DFT results

rock-salt LiCl in Fm-3m by r²SCAN → calculated band gap 7.29 eV [lab value: band gap 9.5 eV (NaCl structure, approximate value)]
ZrW2Mo in P2/m by PW91 → average DOS within approximately ±0.2 eV of the Fermi level 0.773 states/eV per atom, ⟨v<sub>F</sub>⟩ 5.022 10⁵ m/s
trigonal SiGe in P-3m1 by GGA-PBEsol → elastic Debye temperature θ<sub>D</sub> 448.2 K
tetragonal SnGeC<sub>14</sub> in P-4m2, -0.5% equibiaxial strain in (001) by MACE-MPA-0 (machine-learned potential) → atomic volume 7.3 Å^3/atom
monoclinic Zr<sub>4</sub>PtZn in C2/m by GGA-PBEsol → heat of formation -0.48 eV atom⁻¹
orthorhombic LiMnO<sub>2</sub> in Fddd by PBE+U → maximum local spin moment 3.810 μ_B [lab value: LiMnO2 (Pmmn): ordered moment 3.69 μB (for Mn, at 11 K, by neutron diffraction, on a powder)]
tetragonal SrFeO<sub>2</sub> in P4/mmm, FM spin arrangement by WC → average DOS within approximately ±0.4 eV of the Fermi level 0.445 states/eV per atom, spin polarisation near the Fermi level -64.91 %, maximum local spin moment 2.816 μ_B [lab value: SrFeO2 (P4/mmm): ordered moment 3.6 μB (for Fe, at 10 K, by neutron diffraction, on a powder)]
tetragonal Te<sub>2</sub>MoO<sub>9</sub> in P4/mmm by GGA-PBE → D<sub>calc</sub> 4.942 g cm⁻³, mean nearest-neighbor separation 1.903 angstrom, cell parameter a 3.814 angstrom, c 11.44 angstrom, avg. NN distance at the Te site (6 neighbors) 1.909 angstrom
SnSi4Ge5 in Imm2 by r²SCAN → longest Si bond length in the first coordination shell 2.428 angstrom
monoclinic ScInAlN<sub>3</sub> in C2/m by LDA → calculated minimum direct band gap 2.535 eV
orthorhombic SnSi<sub>2</sub>O<sub>6</sub> in C222, under 12 GPa pressure by LDA → orientationally averaged effective hole mass (harmonic average) 1.181 m_0
cubic Mg<sub>2</sub>OsH<sub>6</sub> in Fm-3m, -1% equibiaxial strain in (111) by SevenNet-0 (machine-learned potential) → frequency of the lowest Γ-point optical mode (negative values denote imaginary frequencies) 124.3 1/cm
trigonal NbSn<sub>2</sub>S<sub>3</sub>Se<sub>3</sub> in P3m1, -3% equibiaxial strain in (0001) by PBE+D3(BJ) → atomic volume 21.4 Å^3/atom
tetragonal WCoCuAl in P4mm, uniaxial strain ∥ [100]: +2% by GGA-PBEsol → average DOS within approximately ±0.2 eV of the Fermi level 0.561 states/eV per atom, ⟨v<sub>F</sub>⟩ 3.580 10⁵ m/s, strain energy per atom 2.525 meV atom⁻¹, applied uniaxial stress (σ > 0 for tension) 3.201 GPa
trigonal Ga<sub>2</sub>TeSe in P-3m1, -2% equibiaxial strain in (0001) by PBE+D3 → calculated band gap 0.57 eV [lab value: GaTe0.5Se0.5 (alloy, monoclinic, C2/m): band gap 1.8 eV (nanostructure, photoluminescence)]
trigonal K<sub>2</sub>IrF<sub>6</sub> in P-3m1 by GGA-PBEsol (remark: without LO-TO splitting) → top zone-centre optical mode 599 1/cm